Crystal & Symmetry & Case & Theory & Result & measured \\
\hline
ZrTiSnS$_6$ & P3m1, trigonal & - & PBEsol+DMFT & highest long-lived on-site d-electron moment in the paramagnetic (PM) phase 0.000 μ_B; maximum short-time (τ = 0) d-shell moment 1.416 μ_B & - \\
GdCuMnGe$_2$ & I$\bar{4}$m2, tetragonal & -3.6% (100) biaxial strain, out-of-plane dimension fixed & PBEsol+U & DOS within ~0.2 eV of E$_F$ 0.529 states/eV per atom; spin polarization near the Fermi level -23.40 %; maximum spin magnetic moment on a single atom 6.958 μ_B & - \\
AlSiSe & R$\bar{3}$m, rhombohedral & - & OFR2 & effective mass of electrons 0.72 m_0 & - \\
Ba$_2$SrZn$_2$ & P$\bar{3}$m1, trigonal & - & r2SCAN+D4 & volume per atom 37.7 Å^3/atom & - \\
CdZnPb$_2$As$_4$ & I$\bar{4}$, tetragonal & - & DFT-r2SCAN & volume per atom 28.3 Å^3/atom & - \\
VNbWC$_3$ & I4mm, tetragonal & uniaxial strain ε = +1% along [100] & r2SCAN+SOC & DOS within ~0.2 eV of E$_F$ 0.462 states/eV per atom; E(ε) − E(0) 1.479 meV per atom; σ (uniaxial, tension positive) 4.642 GPa & - \\
HfCoGe & P4/nmm & - & MACE-MPA-0 (machine-learned potential) & frequency of the lowest Γ-point optical mode (negative values denote imaginary frequencies) 78.89 cm^-1 & - \\
Sc2MgO4 & R3m & - & DFT-PBEsol & compression modulus 151 GPa & - \\
Pb$_6$HgSe$_7$ & I4/mmm, tetragonal & - & DFT-HSE06 & calculated min. direct gap 0.905 eV & - \\
MgCd$_2$Hg$_2$Te$_5$ & Imm2, orthorhombic & - & DFT-r2SCAN & frequency of the lowest Γ-point optical mode (negative values denote imaginary frequencies) 20.61 cm^-1 & - \\
La$_2$MnCoSi$_6$ & Amm2, orthorhombic & -0.75% equibiaxial strain in (001) & DFT-r2SCAN & volume per atom 16.9 Å^3/atom & - \\
MoRhP & P$\bar{6}$2m, hexagonal & - & DFT-PBEsol & formation energy -0.68 eV/atom & - \\
AuAlS$_2$ & P6$_3$/mmc, hexagonal & - & r2SCAN+D4 & formation energy -0.92 eV/atom & - \\
ZrTiSi & P4/nmm, tetragonal & - & DFT-r2SCAN & volumetric mass density 5.254 g/cm³; avg. NN distance r$_{NN}$ 2.711 Å; unit-cell parameter a 3.795 Å; c-axis length 7.338 Å; closest interatomic contact involving titanium 2.676 Å & - \\
Sc2Se3 & Pnma & +1.5% biaxial strain in the (001) plane & SevenNet-0 (machine-learned potential) & volume per atom 21.6 Å^3/atom & - \\
MoCr$_7$ & I4/mmm, tetragonal & - & DFT-HSE06 & frequency of the lowest Γ-point optical mode (negative values denote imaginary frequencies) 49.72 cm^-1 & - \\
TaAu4 & C2/m & - & DFT-PBEsol & DOS within ~0.4 eV of E$_F$ 0.649 states/eV per atom; polycrystalline shear modulus in the Voigt-Reuss-Hill approximation 28.87 GPa; modulus of elasticity (Hill average) 82.59 GPa; ω$_{max}$(Γ) of the simulation cell 156.4 cm^-1; Poisson's ratio (Voigt–Reuss–Hill average) 0.430; polycrystalline longitudinal sound velocity 3.527 km/s & - \\
LaPtAu2 & I4/mmm & - & r2SCAN+SOC & DOS within ~0.2 eV of E$_F$ 0.422 states/eV per atom; ⟨v$_F$⟩ 4.938 10⁵ m/s & - \\
Ba4SbBr5 & Immm & - & vdW-DF-cx & volume per atom 41.3 Å^3/atom & - \\
VWRh6 & P4/mmm & - & PET-MAD-S 1.6 (machine-learned potential) & compression modulus 249 GPa & - \\
Se & Cmcm, orthorhombic & - & vdW-DF3-opt1 & calculated min. direct gap 0.781 eV & Se (P3221): smallest direct gap 1.95 eV (at an unstated temperature) \\
Ba$_2$Ag$_5$AsSe$_5$S & Cm, monoclinic & - & r2SCAN+rVV10 & volume per atom 24.3 Å^3/atom & - \\
Sr$_2$ZnIn$_3$ & Cm, monoclinic & - & MACE-MPA-0 (machine-learned potential) & frequency of the lowest Γ-point optical mode (negative values denote imaginary frequencies) 53.99 cm^-1 & - \\
MnCo$_3$ & Pm$\bar{3}$m, cubic & - & LDA+SOC & net magnetic moment μ 1.17 μB per atom & Co0.75Mn0.25 (alloy, Fm-3m): saturation moment per atom 0.5 μB (magnetisation) \\